stishovite (silicon dioxide) (space group P42/mnm), (1 1 0) facet, 5.9 Å slab by r2SCAN meta-GGA -> calculated minimum direct band gap 5.079 eV; vs experiment: bulk SiO2 (P42/mnm): optical gap = 8.75 eV (single crystal, 290 K, optical absorption threshold)
monoclinic In4TeSe2S (space group Cm), sheet, 2-layer slab by HSE06@PBE -> calculated minimum direct band gap 1.669 eV
rhombohedral Li2TaNbO6 (space group R-3) by DFT (PBE) (remark: doubtful: the cell's symmetry or starting geometry may have kept it from a lower structure) -> calculated minimum direct band gap 2.975 eV
CuPt-ordered GaAlAs2 by HSE06@PBE -> calculated minimum direct band gap 1.340 eV
2H-SnS2 (space group P-3m1) by LAK -> calculated minimum direct band gap 2.592 eV; vs experiment: smallest direct gap = 2.88 eV (CdI2 type, single crystal, forbidden direct transitions, optical absorption)
GePbCSn (space group R3m), (11-20) surface, 4.1 Å film by PW91+SOC -> calculated minimum direct band gap 0.529 eV
monoclinic zinc metastannate(0 0 1) slab (space group C2/m), 7.7 Å slab by HSE06@PBE -> calculated minimum direct band gap 3.197 eV; vs experiment: bulk ZnSnO3 (R-3): optical gap = 3.7 eV (at an unstated temperature, by optical absorption)
monoclinic AlTaN2O(0 1 0) slab (space group Cc), 9.2 Å slab by B3LYP -> calculated minimum direct band gap 2.711 eV
orthorhombic titanium orthosilicate (space group Cmmm) by HSEsol -> calculated minimum direct band gap 2.600 eV
β-gallium(II) selenide (space group P63/mmc), sheet, 2-layer slab by HSE06@PBE -> calculated minimum direct band gap 2.311 eV; vs experiment: bulk GaSe (P63/mmc): smallest direct gap = 1.97 eV (powder, diffuse reflectance)
tetragonal Ga4AlPAs4 (space group I-4m2) by DFT-LDA -> calculated minimum direct band gap 0.763 eV
orthorhombic Mg2ZnO3(0 1 0) slab (space group Immm), 8.5 Å slab by DFT-LDA -> calculated minimum direct band gap 2.390 eV
trigonal MgHgSe2(11-20) slab (space group P3m1), 4.3 Å slab by HSE06@PBE -> calculated minimum direct band gap 3.034 eV
zinc-blende CdTe (space group F-43m) by DFT (PBEsol) -> calculated minimum direct band gap 0.674 eV; vs experiment: band gap = 1.56 eV (0 K)
orthorhombic SiSn(1 0 0) slab (space group Imm2), H-terminated 8.4 Å slab by DFT (PBE) -> calculated minimum direct band gap 1.120 eV
3R-MoSSe (space group R3m), sheet, 2 layers by HSEsol -> calculated minimum direct band gap 1.607 eV
monoclinic SnSSe (space group P21/m) by HSE06+D3(BJ) -> calculated minimum direct band gap 1.574 eV
cadmium(II) sulfide, (11-20) film, roughly 8 Å in thickness, outermost S sites occupied by Se by HSE03 -> calculated minimum direct band gap 2.603 eV
hexagonal KHgAs(11-20) slab (space group P63/mmc), 6.8 Å slab by DFT (PBEsol) -> calculated minimum direct band gap 0.209 eV; vs experiment: bulk KHgAs (P63/mmc): band gap = 0.14 eV (single crystal, thermal activation fit of resistivity)
orthorhombic GaB2As3(1 0 0) slab (space group Imm2), 3.6 Å slab by r2SCAN meta-GGA -> calculated minimum direct band gap 1.835 eV
2H-WSSe, sheet, 2-layer slab by HSE06@PBE -> calculated minimum direct band gap 1.723 eV; vs experiment: WSSe (alloy, P63/mmc): optical gap = 1.77 eV (1 layer, micro-photoluminescence peak)
gallium(III) arsenide, (110) film, roughly 10 Å in thickness, outermost As sites occupied by Sb by HSE06@PBE -> calculated minimum direct band gap 1.183 eV
cubic lithium iodide(1 1 0) slab (space group Fm-3m), 10.6 Å slab by DFT (PBE) -> calculated minimum direct band gap 3.591 eV; vs experiment: bulk LiI (Fm-3m): band gap = 5.9 eV
wurtzite magnesium telluride(10-10) slab, 12.0 Å slab by HSE06@PBE -> calculated minimum direct band gap 3.186 eV; vs experiment: bulk MgTe (β, wurtzite, P63mc): band gap = 3.49 eV (direct)
Bi4Sb2Te9 (space group C2/m) by HSE06@PBE -> calculated minimum direct band gap 0.379 eV
tetragonal CaGeN2(1 1 0) slab (space group I-42d), 5.7 Å slab by HSE06@PBE -> calculated minimum direct band gap 2.979 eV
monoclinic Al2PAs (space group Cm) by DFT (PBE) -> calculated minimum direct band gap 1.802 eV
tetragonal SnSi2(1 0 1) slab (space group I41/amd), H-terminated 8.0 Å slab by PBE0 -> calculated minimum direct band gap 2.205 eV
wurtzite indium(III) arsenide(10-10) slab, 7.4 Å slab by DFT (PBE) -> calculated minimum direct band gap 0.889 eV; vs experiment: InAs (wurtzite, P63mc): band gap = 0.48 eV (nanostructure, 10 K, polarized photocurrent spectroscopy)
orthorhombic indium monoselenide (space group Pnnm) by DFT (PBEsol) -> calculated minimum direct band gap 1.015 eV; vs experiment: InSe (layered): smallest direct gap = 1.42 eV (optical)
rhombohedral antimony tritelluride (space group R-3m), sheet, 3-layer slab by HSE03 -> calculated minimum direct band gap 0.377 eV
hexagonal germanium carbide (space group P63/mmc), sheet, 2-layer slab by HSE06@PBE -> calculated minimum direct band gap 1.819 eV